First-principles data

1. Co₂VNbSi₂ (Pm, monoclinic): r²SCAN mean Bader charge on niobium atoms 1.30 e, mean Bader charge on vanadium atoms 1.18 e, mean Bader charge on cobalt atoms -1.05 e, mean Bader charge on silicon atoms -0.20 e
2. AlZn₂La₂ (Cmmm, orthorhombic): r²SCAN unscreened Drude ħω_p 3.99 eV, minimum unscreened plasma energy over polarizations 3.58 eV, lowest plasmon energy 12.29 eV, plasmonic figure of merit −ε′/ε″ at 633 nm 0.18, solar energy absorption of an opaque layer 39 %, fraction of daylight transmitted by a 10-nm-thick film 24 %
3. C22H32N12O10Zn (P-1): r2SCAN+rVV10 hull distance 180 meV/atom, cohesive energy of the solid 4.68 eV atom⁻¹, density 1.74 g/cm3
4. NaCrSeS (R3m): r²SCAN n-type DOS effective mass 1.7 m₀, effective conduction band density of states (300 K) 5.6e+19 per cm³, CB1–CB2 separation within the CBM spin channel 0.75 eV, spin splitting between the conduction band edges 0.54 eV, hole mass 3.3 m₀, valence band DOS mass 4.4 m₀
5. C₁₀H₁₆Br₂N₂O₂S (P1̄, triclinic): HSE calculated energy gap 4.80 eV
6. SnCl₄·8H₂O (C2/c, monoclinic): r2SCAN+rVV10 n-type DOS effective mass 1.1 m₀, effective conduction band density of states (300 K) 2.9e+19 per cm³, energy of the next conduction band above the lowest one 0.39 eV, hole mass 11 m₀, valence band DOS mass 6.8 m₀, N_V (300 K) 4.5e+20 per cm³
7. Na₂Nb₄O₁₉Se₄ (P1̄, triclinic): r²SCAN hole effective mass m_h* at 4° from [100] 1.4 m₀, valence-band hole effective mass at an angle of 4° to the reciprocal axis c* 7.7 m₀, effective hole mass along a direction 8 degrees from the crystallographic b axis 29 m₀
8. Lu2NCl3 (C2/m): r2SCAN+rVV10 shifted to the HSE06 gap long-wavelength limit of the optical refractive index n_∞ 2.02, ε_∞ 4.07, refractive index at 589 nm 2.06, long-wavelength Δn 0.057, optical birefringence at 589 nm 0.064, Abbe number V_d 30
9. TlSr₂Si₂ (Cmmm, orthorhombic): r²SCAN density of states at the Fermi level 0.40 per eV per atom
10. LiI (P63mc): r2SCAN+rVV10 modulus of rigidity 5.4 GPa, Young's modulus (Y) 14.6 GPa, Poisson's coefficient ν 0.36, density 3.46 g/cm3, inverse volume compressibility 17.1 GPa, universal anisotropy factor A_U 0.08 [experiment: LiI (Fm-3m): density 4.08 g/cm³ (theoretical density); LiI (NaCl structure, Fm-3m): shear modulus 10.89 GPa (polycrystal, 298 K, Voigt-Reuss-Hill average of single-crystal constants, from single-crystal elastic constants), Young's modulus 27.45 GPa (polycrystal, 298 K, Voigt-Reuss-Hill average of single-crystal constants, from single-crystal elastic constants); LiI (phase not stated): bulk modulus 18.8 GPa (295 K, cubic, from single-crystal elastic constants); LiI (rock salt, Fm-3m): Poisson's ratio 0.261 (single crystal, 295 K, Hill average of single-crystal constants, ultrasonic pulse)]
11. HfNi9Si2 (P4/mmm): r²SCAN K_0 223 GPa
12. HfMnP (Pnma): r²SCAN total magnetic moment per atom 0.69 μ_B/atom [experiment: saturation moment per atom 0.6667 μB (orthorhombic TiNiSi-type, 2 K, magnetometry)]